Compound; Symmetry; Theory; Remark; Calculated VBM–CBM gap [eV]; observed
ZnAg2SiTe4; I-4; HSE06+D3; -; 1.73; -
keatite (SiO2); -; HSE06 hybrid DFT; -; 7.57; SiO2 (amorphous): band gap = 8.9 eV (approximate)
Sn2Bi2S5; P-3m1; r2SCAN+rVV10; -; 0.51; -
ScAgS2; R3m; G0W0 with spin-orbit coupling; -; 2.43; -
WN2; P-6m2; G0W0 with spin-orbit coupling; -; 1.32; -
ScMg2KSe2S2; P-3m1; HSE06 hybrid DFT; -; 2.44; -
FeAl3N4; P63mc; HSE06 hybrid DFT; -; 3.38; -
Nb2Li6O7; P-1; HSE06 hybrid DFT; -; 1.24; -
NiBiO3; P-1; r2SCAN+U; -; 0.89; band gap = 1.1 eV (triclinic distorted perovskite, powder, soft X-ray emission and absorption)
SbAsTe2S; R3m; HSE06 hybrid DFT; -; 0.68; -
normal spinel In2MgS4; -; HSE06 hybrid DFT; -; 2.78; -
Ni6MgAs4; P-6m2; r2SCAN meta-GGA; -; 0.00; -
Ca4SnTe5; R-3m; HSE06 hybrid DFT; -; 1.85; -
Ni10Si3O16; R-3m; HSE06 hybrid DFT; -; 4.45; -
PtGa2O5; C2/m; r2SCAN meta-GGA; -; 2.16; -
CsNaSn2Sb2; Pm; HSE06 hybrid DFT; -; 0.82; -
AgLiSe; R-3m; r2SCAN+D4; -; 0.00; -
Si13F42; Pm; HSE06 hybrid DFT; -; 3.14; -
AlCsTe2; C2/c; HSE06 hybrid DFT; -; 2.87; -
KYMg2Se4; P-3m1; HSE06 hybrid DFT; -; 3.03; -
KBO2; R-3c; r2SCAN meta-GGA; -; 4.80; -
Bi2InLi3; I-42d; HSE06 hybrid DFT; without spin-orbit coupling; 0.51; -
LiNbO3-type TiMnO3; -; r2SCAN+U; -; 2.38; -
Au2CaO6; P-31m; HSE06 hybrid DFT; -; 2.69; -